crystal  symmetry  system  lab value  theory  remark  result
rhombohedral SnPS<sub>3</sub>  R-3  -  -  r2SCAN-L  -  calculated smallest direct gap 1.849 eV
orthorhombic potassium oxide (KO)  Cmce  under uniaxial strain of -0.75% in the [100] direction  -  B1WC  -  calculated smallest direct gap 3.942 eV
Xe  Im-3m  -  Xe (solid, Fm-3m): band gap 9.3 eV (55 K)  RS-DDH+SOC  -  calculated smallest direct gap 9.412 eV
monoclinic C<sub>4</sub>H<sub>3</sub>OsO<sub>4</sub>P  Cc  at the lattice parameters of C<sub>4</sub>H<sub>3</sub>FeO<sub>4</sub>P  -  M06-2X  -  calculated smallest direct gap 6.918 eV
3R-MoS<sub>2</sub>  R3m  applied [11-20]–[0001] shear of +6.75%  -  LDA  -  calculated smallest direct gap 1.772 eV
trigonal GeBi<sub>2</sub>Sb<sub>2</sub>Te<sub>7</sub>  P-3m1  -2.25% axial strain along [11-20] at fixed cross-section  -  LDA  doubtful: the gap is so narrow that the bands may be crossed or inverted  calculated smallest direct gap 0.120 eV
orthorhombic Cs<sub>4</sub>Ag<sub>2</sub>PAs  Amm2  -  -  HSE06  -  calculated smallest direct gap 1.653 eV
tetragonal scandium gallium nitride (Sc<sub>3</sub>Ga<sub>2</sub>N<sub>5</sub>)  I-4m2  at the lattice parameters of In<sub>3</sub>Ga<sub>2</sub>N<sub>5</sub>  -  HSE06  -  calculated smallest direct gap 3.204 eV
triclinic C<sub>32</sub>H<sub>22</sub>Br<sub>2</sub>O<sub>2</sub>  P-1  2 GPa  -  HISS  -  calculated smallest direct gap 4.039 eV
rhombohedral CsLaSeTe  R3m  at the lattice parameters of CsLaSTe  -  HSEsol  -  calculated smallest direct gap 2.646 eV
AlSbSSe3  P1  -  -  PBEsol+D3(BJ)  -  calculated smallest direct gap 1.486 eV
Lu2ZnPtO6  C2/m  on the lattice of La2ZnPtO6  -  HSE12s  -  calculated smallest direct gap 3.551 eV
YGaN2  P3m1  -  -  SCAN  -  calculated smallest direct gap 1.825 eV
rhombohedral thallium bismuth chloride (TlBiCl<sub>6</sub>)  R-3m  -  -  HSEsol  -  calculated smallest direct gap 1.855 eV
Mg2SnCdSe4  C2/m  on the lattice of Mg2SnZnSe4  -  LDA  doubtful: the gap is so narrow that the bands may be crossed or inverted  calculated smallest direct gap 1.439 eV
Ba3ZnAs2O  P4/mmm  -  -  PBEsol  -  calculated smallest direct gap 0.307 eV
rhombohedral AsGaCl<sub>6</sub>  R-3  -  -  HSE06  -  calculated smallest direct gap 3.116 eV; shear modulus (Hill average) 23.66 GPa; Young's modulus (Hill average) 56.59 GPa; elastic constant C11 54.34 GPa; elastic constant C12 6.35 GPa; elastic constant C13 23.64 GPa
monoclinic C<sub>6</sub>H<sub>8</sub>Cl<sub>2</sub>N<sub>2</sub>Pd  P2/c  (010) plane strained biaxially by +1%  -  B3LYP  -  calculated smallest direct gap 3.400 eV
monoclinic hafnium sulfide (HfS<sub>3</sub>)  P2<sub>1</sub>/m  under uniaxial strain of +3% in the [100] direction  HfS3 (monoclinic ZrSe3-type, P21/m): smallest direct gap 2.3 eV (nanostructure, UV-vis-NIR absorption)  HSE06+D3  -  calculated smallest direct gap 1.941 eV; hole mass (harmonic mean over directions) 0.682 m_e; energy relative to the unstrained cell 5.398 meV/atom; uniaxial stress, positive in tension 2.791 GPa
rhombohedral CdIn<sub>4</sub>P<sub>4</sub>Se  R3m  -  -  PBEsol  -  calculated smallest direct gap 0.412 eV
orthorhombic GeAsSe  Pnna  (001) plane strained biaxially by +2.25%  -  BLYP+D3(BJ)  -  calculated smallest direct gap 1.349 eV
rhombohedral HgGa<sub>4</sub>As<sub>4</sub>Se  R3m  under uniaxial strain of +2.4% in the [1-100] direction  -  HSE06  -  calculated smallest direct gap 0.835 eV; energy relative to the unstrained cell 4.217 meV/atom; uniaxial stress, positive in tension 2.418 GPa
monoclinic Cu<sub>2</sub>PbGeS<sub>2</sub>Se<sub>2</sub>  C2  -  -  LDA  -  calculated smallest direct gap 1.206 eV
rhombohedral lithium calcium lead chloride (Li<sub>2</sub>CaPbCl<sub>6</sub>)  R3  under uniaxial strain of +3% in the [0001] direction  -  r2SCAN-L  -  calculated smallest direct gap 4.603 eV